| Compound | Symmetry | Case | experiment | Method | Remark | Result |
|---|---|---|---|---|---|---|
| YRh2NiB | P2/m, #10 | substitutional Ag on the Ni site (Ag_{Ni}), site fraction 1/6 | - | DFT-HSE06 | - | substitution energy 1.5 eV |
| Cu3SbTe4 (100) | I-42m, #121 | 6.0-Å-thick slab | - | DFT-PBEsol | - | surface energy σ 0.4 J m⁻² |
| In2GaTe2Se | I4mm | (100) surface, 8.4 Å film | - | DFT-PBEsol | - | surface energy σ 0.3 J m⁻² |
| PdNi2Ag3In9 | P3m1, #156 | - | - | DFT-r2SCAN | - | cell length a 4.612 Å; c 16.58 Å |
| La8P3NS3 | R-3m | Cl substituting for S, 1 in 6 | - | DFT-r2SCAN | - | mean density of states in a window of roughly ±0.4 eV centred on EF 0.602 states/eV per atom |
| Nb3Au | Pm-3n, #223 | - | a = 5.211 Å (W3O type (cP8), polycrystal, X-ray diffraction) | DFT-r2SCAN | - | cell length a 5.213 Å; mass density 11.15 g/cc; ⟨dNN⟩ 2.684 Å; mean Nb–neighbor distance (14 nearest neighbors) 3.029 Å |
| Ta2NbAsP2 | - | thin (010)-oriented layer, ~15 Å thick ({10-10} of the parent hexagonal lattice), outermost Ta replaced by Mo | - | DFT-r2SCAN | - | work function 4.4 eV |
| Ti8C3P2N3 | P-3m1, #164 | - | - | SOGGA | - | mean density of states in a window of roughly ±0.4 eV centred on EF 0.337 states/eV per atom; shear modulus (VRH average) 163.1 GPa; Hill-averaged Young's modulus 399.9 GPa; elastic constant C11 417.7 GPa; elastic constant C12 135.6 GPa; elastic constant C13 160.3 GPa |
| FeTeO3F (001) | P2_1/c, #14 | 6.2-Å-thick slab | - | DFT-r2SCAN | not the ground state | total magnetic moment per atom 0.8 Bohr magnetons per atom |
| ZrPdPtSi2 | I-4m2, #119 | - | - | DFT (LDA) | doubtful: it includes the strain energy of another functional's geometry | mixing energy relative to ZrPt2Si2 and ZrPd2Si2 in the I4/mmm structure -14.82 meV per atom |
| Ge5C3 | I-42m, #121 | - | - | DFT-PBEsol | - | elastic constant C44 132.8 GPa; Γ-point frequency of the computational cell's topmost phonon branch 656.6 cm-1; Poisson's ratio (Voigt–Reuss–Hill average) 0.200; empirically estimated Vickers hardness 15.96 GPa; polycrystalline longitudinal sound velocity 6.970 km s⁻¹; polycrystalline transverse sound velocity 4.267 km s⁻¹ |
| RhCo2Ni | I4/mmm | (100) surface, 5.4 Å film | - | vdW-DF2 | - | mean density of states in a window of roughly ±0.2 eV centred on EF 1.626 states/eV per atom; spin polarization near the Fermi level -59.63 %; largest local magnetic moment (spin contribution) 1.895 μ_B |
| SnTeS4 | C2/m, #12 | 2D sheet, 1 monolayer | - | r2SCAN+D3(BJ)-ATM+SOC | - | hole effective mass (harmonic mean over directions) 0.496 m₀ |
| GaAl6PAs6 | R3m, #160 | neutral interstitial P (P_{i}), calculated in a cell of 42 atoms | - | DFT (LDA) | doubtful | net μ_spin per cell 0.000 μ_B; largest local magnetic moment (spin contribution) 0.000 μ_B |
| CoPt8 | I4/mmm | - | - | DFT-r2SCAN | - | mean density of states in a window of roughly ±0.2 eV centred on EF 1.036 states/eV per atom; spin polarization near the Fermi level -16.95 %; shear modulus (VRH average) 86.05 GPa; Hill-averaged Young's modulus 232.4 GPa; elastic constant C11 384.0 GPa; elastic constant C12 173.2 GPa |
| Ti3TaAl2C2 (11-20) | P3m1, #156 | 4.6-Å-thick slab | - | optB88-vdW | - | mean density of states in a window of roughly ±0.2 eV centred on EF 0.758 states/eV per atom |
| TaMoFe4 | P-3m1 | (10-10) surface, 4.0 Å film | - | DFT-r2SCAN | doubtful | work function 4.3 eV |
| In2S3 | R-3c, #167 | substitutional Na on the In site (Na_{In}), site fraction 1/12 | - | MGGAC | - | net μ_spin per cell 2.016 μ_B; largest local magnetic moment (spin contribution) 0.344 μ_B |
| TaPt (001) | Pmma, #51 | 9.9-Å-thick slab | - | DFT-PBEsol | - | mean density of states in a window of roughly ±0.2 eV centred on EF 0.881 states/eV per atom |
| HfTaV2Ge2 | P4mm | neutral Ta vacancy, 24-atom cell, from the pure elements | - | DFT-PBEsol | - | ΔEf 2.8 eV |
| MoSTe | P-6m2, #187 | neutral S vacancy (V_{S}), calculated in a cell of 54 atoms | - | DFT-r2SCAN | doubtful: the moment doesn't fit the electron count, so bands are partly filled on this k-mesh | net μ_spin per cell 3.508 μ_B; largest local magnetic moment (spin contribution) 0.799 μ_B |
| Zr6AuAg | I4/mmm, #139 | neutral Zr vacancy (V_{Zr}) (next to 12 Zr), 32-atom supercell, referenced to the pure elements | - | DFT-HSE06 | doubtful: it includes the strain energy of another functional's geometry | ΔEf 3.8 eV |
| Ba3LaS4 | P2/c | neutral Ba vacancy (site 2 of 3), 32-atom cell | - | r2SCAN+SOC | - | mean density of states in a window of roughly ±0.4 eV centred on EF 0.240 states/eV per atom |
| Zn3BiI3 | Pm, #6 | - | - | QSGW | - | calculated band gap Eg 1.7 eV |
| TiAl2 | Pmmn, #59 | - | - | DFT-r2SCAN | - | cell length a 3.085 Å; unit-cell edge length b 3.768 Å; c 8.456 Å |
| Sc2In3 (100) | P4/m, #83 | 3.5-Å-thick slab | - | DFT-HSE06 | doubtful: it includes the strain energy of another functional's geometry | surface energy σ 1.1 J m⁻² |
| MnO | P-62m, #189 | - | MnO (Fm-3m): volume = 10.99 Å³/atom (diffraction) | HSE03 | - | atomic volume 12 Å³/atom |
| Ir3Si2 | P-3m1 | Mn substituting for Ir (11-fold site), 1 in 18 | - | DFT-r2SCAN | - | substitution energy 0.8 eV |
| SrHfP2O8 | C2/m, #12 | neutral interstitial O (O_{i}), 36-atom supercell, referenced to the pure elements | - | SevenNet-0+D3(BJ) (machine-learned potential) | - | ΔEf 2.0 eV |
| Ba2Sr2O3 | Cmm2, #35 | - | - | AM05 | - | polycrystalline transverse sound velocity 1.654 km s⁻¹; θD from the mean sound velocity 182.6 K |
| D024 ZrPt3 | P6_3/mmc, #194 | substitutional Ta on the Zr site (Ta_{Zr}) (site 2 of 2), site fraction 1/8 | - | r2SCAN+D3(BJ)-ATM | - | mean density of states in a window of roughly ±0.4 eV centred on EF 0.235 states/eV per atom |
| Mg2PtGaO6 | R3 | Si substituting for Ga, 1 in 4 | - | DFT-r2SCAN | - | substitution energy -3.0 eV |